Calculated properties

Compound & Space group & Case & Theory & Remark & Result & experiment \\
\hline
Al2Si2O7 & C2/m, monoclinic & - & PBEsol & - & softest optical mode frequency at q = 0 (negative if unstable) 41.62 cm-1; mean clamped-ion dielectric constant 3.073; directionally averaged long-wavelength refractive index 1.753 & Al2Si2O7 (high-pressure phase): refractive index 1.757 (at 589 nm, mean index, synthesised above about 100 kbar, possible OH content) \\
HfZrS3Se & Cm, monoclinic & - & r²SCAN+D3(BJ)-ATM & - & formation energy -1.80 eV atom⁻¹ & - \\
Mn2InGe & P4/mmm & - & PBEsol & - & volume per atom 14.2 Å³/atom & - \\
HfN & P63/mmc, hexagonal & - & HSE06 & - & DOS within ~0.4 eV of EF 0.201 states/eV per atom & - \\
RuPt4 & I4/m, tetragonal & - & BLYP & doubtful: it includes the strain energy of another functional's geometry & formation energy 0.10 eV atom⁻¹ & - \\
MgCd2O3 & Cc, monoclinic & - & HSE12 & - & calculated minimum vertical band gap 2.434 eV & - \\
Y2Hf3TiIr4 & C222 & - & PBEsol & - & longitudinal sound speed in the polycrystalline material 4.002 km s⁻¹; transverse sound velocity vt of the polycrystalline aggregate 1.686 km s⁻¹; Debye temperature ΘD from the average sound velocity 207.1 K & - \\
Cs2K2Mg4SbAs3 & I4mm & - & PET-OMat-S (machine-learned potential) & - & formation energy -0.63 eV atom⁻¹ & - \\
Sc5InAlN7 & R3m, rhombohedral & - & r²SCAN & - & volume per atom 11.1 Å³/atom & - \\
PtO2 & P63mc & -1% biaxial strain in the (0001) plane & r²SCAN+D3(BJ) & - & softest optical mode frequency at q = 0 (negative if unstable) 33.55 cm-1; mean κ_lat (T = 300 K) 304.6 W/m-K; κ_lat ⊥ c at room temperature 455.0 W/m-K; average κL at room temperature (isotopically pure) 328.0 W/m-K & - \\
RbKS & F-43m, cubic & - & r²SCAN & doubtful & directionally averaged hole effective mass (harmonic mean) 3.022 m_e & - \\
β-cristobalite SiO2 & I-42d, tetragonal & - & PBEsol & - & softest optical mode frequency at q = 0 (negative if unstable) 132.1 cm-1 & - \\
SrNi2Al3 & P6/mmm & - & r²SCAN & - & DOS within ~0.2 eV of EF 0.775 states/eV per atom & - \\
Mn2AlGe & I4mm, tetragonal & -1% [110] uniaxial strain & r²SCAN+rVV10 & - & average vF 2.150 10⁵ m/s; strain-induced change in total energy 1.097 meV per atom; σ (uniaxial, tension positive) -2.671 GPa & - \\
Zn7S3Te4 & Imm2, orthorhombic & - & PBEsol & - & softest optical mode frequency at q = 0 (negative if unstable) 36.62 cm-1 & - \\
KInSe2 & P-3m1 & on the lattice of KScSe2 & r²SCAN+D3(BJ) & without LO-TO splitting & highest optical phonon frequency at Γ 209 cm-1 & - \\
BaMoAsO6 & P312, trigonal & - & HSE06 & - & net spin moment 0.11 μB/atom & - \\
Be2PdO4 & Cmmm & - & PBEsol & - & volume per atom 8.4 Å³/atom & - \\
TiHfZr2 & P4/mmm, tetragonal & - & PBEsol+DMFT & - & largest paramagnetic-state d-shell local moment at long times 0.288 μ_B; max. d-shell μ_inst 1.653 μ_B; effective mass enhancement 1.096 & - \\
SrCuZn2In & Imm2, orthorhombic & - & r²SCAN & - & volume per atom 21.1 Å³/atom & - \\
δ′-NbN & P63/mmc & at 5 GPa & PBEsol & - & DOS within ~0.2 eV of EF 0.200 states/eV per atom; average vF 4.856 10⁵ m/s; Hill-averaged shear modulus GH 219.7 GPa; modulus of elasticity (Hill average) 548.7 GPa; C11 648.2 GPa; C12 245.7 GPa & NbN (hexagonal epsilon-NbN, P63/mmc) at ambient pressure: shear modulus 200.5 GPa (ceramic, 300 K, ultrasonic interferometry); NbN (ε, hexagonal, P63/mmc) at ambient pressure: Young's modulus 483.4 GPa \\
WRuIr2 & I-4m2, tetragonal & using the WRuNi2 cell parameters & r²SCAN & - & DOS within ~0.2 eV of EF 0.575 states/eV per atom; average vF 5.953 10⁵ m/s & - \\
L12 FePt3 & - & +0.8% isotropic strain within the (001) plane & r²SCAN+rVV10 & not the ground state & DOS within ~0.2 eV of EF 0.749 states/eV per atom; average vF 4.190 10⁵ m/s; spin polarisation of the electronic states near the Fermi level -25.93 %; maximum atom-resolved spin moment 3.519 μ_B & unstrained FePt3 (Cu3Au type, Pm-3m): ordered moment 3.3 μB (for Fe, atomically ordered, neutron diffraction) \\
BaHfAs2O8 & P-3 & - & PBEsol & - & softest optical mode frequency at q = 0 (negative if unstable) 39.23 cm-1; mean clamped-ion dielectric constant 3.406; directionally averaged long-wavelength refractive index 1.846; extraordinary minus ordinary refractive index -0.013 & - \\
MgIn2SeSTe2 & P1, triclinic & - & PBEsol & doubtful & mean clamped-ion dielectric constant 7.892; directionally averaged long-wavelength refractive index 2.809 & - \\
Cs4Ca2MgZnAs4 & I-42m, tetragonal & - & HISS & - & Hill-averaged shear modulus GH 13.29 GPa; modulus of elasticity (Hill average) 33.11 GPa; max. Γ phonon freq. (computed cell) 270.6 cm-1; enthalpy of mixing ΔH_mix from the P-4m2 end members Cs2CaMgAs2 and Cs2CaZnAs2 2.779 meV per atom; ν (Hill average) 0.246; longitudinal sound speed in the polycrystalline material 3.070 km s⁻¹ & - \\
SeS2 & P1, triclinic & - & HSEsol & - & calculated minimum vertical band gap 3.180 eV & - \\
anatase-type SnO2 & I41/amd & - & PBEsol+D3(BJ) & - & calculated minimum vertical band gap 2.103 eV & SnO2 (P42/mnm): band gap 3.5 eV (approximate) \\
CsRbSn2O3 & C2, monoclinic & - & TM & - & average electron effective mass 1.01 m_e & - \\
HfTaCu & I4mm, tetragonal & - & PET-MAD-S 1.6 (machine-learned potential) & - & softest optical mode frequency at q = 0 (negative if unstable) 123.2 cm-1 & - \\
SrPdFeGe2 & F222, orthorhombic & - & r²SCAN & doubtful & volume per atom 19.4 Å³/atom & - \\
Cs4K2Rb2SeS3 & Fmm2, orthorhombic & - & HSE06 & - & mean interatomic distance between selenium and its 8 nearest neighbouring atoms 3.510 Å & - \\